First-principles data

PBEsol+D3(BJ) gives zinc-blende AlAs a volume of 22.3 Å^3/atom. When it is measured, the volume is 22.67 Å³/atom (diffraction). EAM (force field) gives AuCuAl4 (space group I422) a volume of 17.3 Å^3/atom. PET-MAD-S 1.6 (machine-learned potential) predicts that TaNbCN (space group Imm2) has a volume of 11.2 Å^3/atom. PET-OMAD-S (machine-learned potential) predicts that MgHg2S2Se (space group P3m1) has a volume of 25.5 Å^3/atom. MACE-MPA-0 (machine-learned potential) predicts that MgCdHf2Re4Fe4 (space group P1) has a volume of 15.6 Å^3/atom. DFT (r2SCAN) gives Y3LuO6 (space group Cm) a volume of 13.3 Å^3/atom. PET-OMat-S (machine-learned potential) gives Sc4AlN5 (space group C2/m) a volume of 11.0 Å^3/atom. DFT-PBE predicts that AlBAs2 (space group R3m) has a volume of 18.6 Å^3/atom. PBE+D3(BJ) predicts that TaWMo2S5Se3 (space group Pm) has a volume of 18.6 Å^3/atom. DFT-PBE predicts that CoPtGe2 (space group Pmn2_1) has a volume of 15.1 Å^3/atom. DFT-PBEsol gives Ag3AsS3 (space group R3c) a volume of 20.5 Å^3/atom. In experiments on it, the volume is 20.98 Å³/atom (diffraction). DFT (r2SCAN) gives SnGe2SiO8 (space group P2/m) a volume of 9.6 Å^3/atom. DFT-PBEsol predicts that RuCoIrNiSi8 (space group P2/m) has a volume of 13.9 Å^3/atom. SevenNet-0 (machine-learned potential) gives NbC (space group P6_3/mmc) a volume of 11.4 Å^3/atom. When NbC (Fm-3m) is measured, the volume is 11.16 Å³/atom (diffraction). revPBE predicts that BaNbSbO6 (space group P312) has a volume of 16.7 Å^3/atom. vdW-DF-cx predicts that Cd4TeSe3 (space group P-43m) has a volume of 29.6 Å^3/atom. PET-OMat-S (machine-learned potential) gives Fe2Co3PtNi2 (space group R3m) a volume of 11.7 Å^3/atom. SevenNet-0 (machine-learned potential) predicts that rock-salt RbH has a volume of 28.2 Å^3/atom. In the lab, it shows a volume of 27.35 Å³/atom (298 K, diffraction). DFT-PBE gives Cd3ZnHgSeTe4 (space group C222) (remark: doubtful: it relaxed to a cell whose proportions differ from the given one's by over 8%) a volume of 33.6 Å^3/atom. DFT-PBEsol predicts that Rb2Al2As2O7 (space group Imm2) has a volume of 17.9 Å^3/atom. r2SCAN+D3(BJ) gives Zn2PBr (space group P3m1) a volume of 23.3 Å^3/atom. PET-OMat-S (machine-learned potential) gives NiHI (space group P6_3/mmc) a volume of 17.8 Å^3/atom. MEAM (force field) gives hcp Fe (space group P63/mmc) a volume of 11.4 Å^3/atom. When Fe (Im-3m) is measured, the volume is 11.84 Å³/atom (diffraction). DFT (LDA) gives TaNb3O10 (space group Pm) a volume of 16.7 Å^3/atom.